GGA-PBEsol predicts that Cu₂PtLi (P4/mmm) has a volume per atom of 12.2 Å3/atom.
r²SCAN+rVV10 predicts that Cd₄MoS₂ (P3m1) has a volume per atom of 20.1 Å3/atom.
r2SCAN meta-GGA predicts that Pb₂SbTe (R3̄m) has a volume per atom of 33.1 Å3/atom.
r2SCAN meta-GGA predicts that LuHS (P6̄m2) has a volume per atom of 14.0 Å3/atom.
r2SCAN meta-GGA gives PbHg₂ (Cmmm) a volume per atom of 26.8 Å3/atom.
r2SCAN meta-GGA predicts that Rh₄Ca₃K₉Si₄ (P4/mmm) has a volume per atom of 40.4 Å3/atom.
r2SCAN meta-GGA gives AgMg₃K₂Sb₃ (P6̄) a volume per atom of 28.1 Å3/atom.
r2SCAN meta-GGA gives Pt4ZnAlSi (P4/mmm) a volume per atom of 14.8 Å3/atom.
r²SCAN+rVV10 predicts that AlSCNCl₂ (Pm) has a volume per atom of 20.2 Å3/atom.
r²SCAN+U+rVV10 predicts that SrMnBr4 (P2/m) has a volume per atom of 31.5 Å3/atom.
r2SCAN meta-GGA gives In₂ZrLi (Cmmm) a volume per atom of 21.4 Å3/atom.
r²SCAN+rVV10 predicts that TiBF (Cmcm) has a volume per atom of 10.8 Å3/atom.
r2SCAN meta-GGA gives ordered ZnTe₀.₂₅S₀.₇₅ (I4̄2m) (nonmagnetic calculation) a volume per atom of 21.6 Å3/atom.
r²SCAN+rVV10 gives CrSiSe3 (R-3) a volume per atom of 22.0 Å3/atom.
GGA-PBEsol gives ThPaB4C2 (Pmm2) a volume per atom of 11.5 Å3/atom.
HSE06 hybrid DFT predicts that In₃LaO₆ (R3) has a volume per atom of 13.7 Å3/atom.
r2SCAN meta-GGA gives AuLu (Cmcm) a volume per atom of 22.2 Å3/atom. Measurements on AuLu (Pm-3m) find a volume of 21.35 Å³/atom (diffraction).
r2SCAN meta-GGA gives SnFe₈Zr₃ (P4̄m2) a volume per atom of 14.8 Å3/atom.
r2SCAN meta-GGA gives CuLiBr₂ (I4̄2d) a volume per atom of 23.7 Å3/atom.
r²SCAN+rVV10 predicts that CaLiGe₂ (Pnma) has a volume per atom of 20.7 Å3/atom. Measurements on it find a volume of 21.35 Å³/atom (diffraction).
GGA-PBE predicts that BeNbSi (P6̄m2) has a volume per atom of 13.0 Å3/atom.
r2SCAN meta-GGA gives zinc-blende magnesium telluride a volume per atom of 33.8 Å3/atom. Measurements on MgTe (P63mc) find a volume of 32.42 Å³/atom (diffraction).
r2SCAN meta-GGA predicts that ZrBeSi (P-6m2) (no spin) has a volume per atom of 14.6 Å3/atom.
r2SCAN meta-GGA gives KSbO2 (C2/c) a volume per atom of 18.8 Å3/atom.